{"compound": "ScGa2AlS6", "space_group": "R3", "method": "r²SCAN", "harmonic mean of the directional hole effective masses [m₀]": 1.011}
{"compound": "ordered ZnS0.75Se0.25", "space_group": "P3m1", "method": "GGA-PBE", "calculated band gap Eg [eV]": 1.47}
{"compound": "ordered Ga1.5Al0.5O3", "space_group": "Cm", "method": "PBE0@PBE", "calculated direct band gap [eV]": 4.926, "measured": "Ga1.5Al0.5O3 (alloy, monoclinic beta, C2/m): band gap 5.15 eV (film, XPS energy loss onset)"}
{"compound": "CoSbS", "space_group": "P213", "system": "-2.4% biaxial strain in the (001) plane", "method": "PW91", "total energy per atom referenced to zero strain [meV atom⁻¹]": 18.69, "average in-plane stress (tensile positive) [GPa]": -7.734}